First-principles data

PET-OMat-S (machine-learned potential) run on wurtzite cadmium oxide (space group P6_3mc) finished: elastic constant C44 = 24.44 GPa, Poisson's ratio (Hill average) = 0.387, longitudinal speed of sound in a polycrystal = 4.410 km/s, transverse speed of sound in a polycrystal = 1.892 km/s, elastic Debye temperature = 247.2 K [experimental value: CdO (NaCl structure, Fm-3m): Debye temperature = 255 K (diffraction, neutral-atom scattering factors, X-ray Debye-Waller factors)]
SevenNet-l3i5 (machine-learned potential) run on Cu2ZnSiO4 (space group P-3m1) finished: elastic constant C44 = 16.55 GPa
DFT (PBEsol) run on Fe (space group Fm-3m) (remark: doubtful) finished: elastic constant C44 = 267.0 GPa, Poisson's ratio (Hill average) = 0.253, longitudinal speed of sound in a polycrystal = 7.807 km/s, transverse speed of sound in a polycrystal = 4.492 km/s, elastic Debye temperature = 693.0 K [experimental value: Fe (Im-3m): Poisson's ratio = 0.29 (Armco iron), longitudinal speed of sound = 5.95 km/s (polycrystal, 295 K), Debye temperature = 457 K (single crystal, calorimetric, heat capacity Debye fit); Fe (phase not stated): transverse speed of sound = 3240 m/s (Armco iron (commercially pure))]
revPBE run on Al (aluminum) finished: elastic constant C44 = 35.06 GPa [experimental value: C44 = 28 GPa (single crystal, 300 K)]
DFT (PBEsol) run on rock-salt vanadium nitride finished: elastic constant C44 = 130.4 GPa, Poisson's ratio (Hill average) = 0.287, longitudinal speed of sound in a polycrystal = 9.544 km/s, transverse speed of sound in a polycrystal = 5.215 km/s, elastic Debye temperature = 848.3 K [experimental value: Debye temperature = 420 K (B1, calorimetric, computed per mole of metal atoms, not per mole of all atoms, low-temperature specific heat); VN (Fm-3m): Poisson's ratio = 0.256 (film, VRH average of measured elastic constants); VN (cubic, Fm-3m): C44 = 138 GPa (epitaxial single-crystal film on MgO(001), 1.2 um thick, SAW velocity directional variation)]
DFT (PBEsol) run on Mg2Hg2TeSe3 (space group R3m) (remark: doubtful) finished: elastic constant C44 = 10.86 GPa, Poisson's ratio (Hill average) = 0.381, longitudinal speed of sound in a polycrystal = 3.239 km/s, transverse speed of sound in a polycrystal = 1.420 km/s, elastic Debye temperature = 155.2 K
DFT (PBEsol) run on Ge2SSe (space group P4/mmm) finished: elastic constant C44 = 31.93 GPa
optB88-vdW run on Ti2SSe3 (space group P3m1) finished: elastic constant C44 = 4.85 GPa, Poisson's ratio (Hill average) = 0.313